Computed values

| compound | symmetry | functional | result | experimental value |
|---|---|---|---|---|
| Co2VGa | Fm-3m | r2SCAN | cell parameter a 5.692 angstrom | a = 5.779 Å |
| alpha-sodium iridate | - | revTPSS | cell parameter a 5.488 angstrom; b 9.490 angstrom; c-axis length 5.595 angstrom; lattice parameter β 109.48 ° | a = 5.427, b = 9.395, c = 5.614 Å (monoclinic honeycomb, single crystal, x-ray diffraction, on the paper's own axes) |